First-principles data

formula & space group & system & theory & remark & result & measured \\
\hline
Al$_3$As$_2$GaSb$_2$ & Pm & - & GGA-PBEsol & - & harmonic mean of the directional hole effective masses 0.301 m_e; G$_{Hill}$ 34.26 GPa; polycrystalline Young's modulus (Hill) 86.69 GPa; ν$_H$ 0.265; Vickers hardness (empirical model) 5.173 GPa; longitudinal wave velocity of the polycrystalline aggregate 4.949 km s⁻¹ & - \\
BiGeSc$_4$Te$_2$ & P2/m & - & GGA-PBEsol & - & bulk elastic modulus 70 GPa & - \\
HgZn2S3 & Cmc21 & (010) surface, 10.2 Å film & GGA-PBEsol & - & E$_{vac}$ − E$_{CBM}$ 4.52 eV & - \\
Cu$_3$InSe$_4$ & I$\bar{4}$2m & - & SevenNet-0 (machine-learned potential) & - & ΔH$_f$ -0.29 eV atom⁻¹ & - \\
AlSb$_4$SnZr$_{10}$ & I422 & cadmium substituting for antimony, 25% Cd doping & r²SCAN+SOC & - & density of electronic states g(E) within roughly 0.4 eV on either side of the Fermi level 0.778 states/eV per atom & - \\
Mg$_2$Ru$_2$Sn & - & (100)-oriented film, thickness ≈ 10 Å, indices referred to the ordered cell, Zn substituted for the outermost Mg & HSE & - & spin polarization around the Fermi energy 5.31 %; largest local magnetic moment (spin contribution) 1.607 μB & - \\
CdSe$_4$Zn$_3$ & Cm & - & HSE & - & calculated largest eigenvalue gap in the neighborhood of the Fermi level 2.086 eV; calculated HOMO-LUMO gap 2.086 eV & CdSe4Zn3 (alloy, F-43m): band gap 2.46 eV (film, 15 K, photoluminescence) \\
BCa$_2$Rh$_6$ & Fm$\bar{3}$m & - & PET-OMAD-S (machine-learned potential) & - & V/N 14.6 A^3/atom & - \\
LaO$_6$SrTi$_2$ & I$\bar{4}$2m & neutral lanthanum monovacancy, 40-atom supercell, referenced to the pure elements & GGA-PBEsol & - & formation energy E$_f$ 3.57 eV & - \\
CdHg$_3$SSe$_3$ & R3m & - & AM05 & doubtful: it includes the strain energy of another functional's geometry & ΔH$_f$ -0.29 eV atom⁻¹ & - \\
Al$_3$RhSc$_3$Sn$_2$ & P$\bar{6}$2m & (10$\bar{1}$0)-oriented surface, film 12.0 angstroms in thickness & optB86b-vdW & - & density of electronic states g(E) within roughly 0.2 eV on either side of the Fermi level 0.520 states/eV per atom & - \\
MoNbW$_3$ & Fmm2 & (010)-oriented surface, film 9.0 angstroms in thickness & rev-vdW-DF2 & - & electron work function 4.97 eV & - \\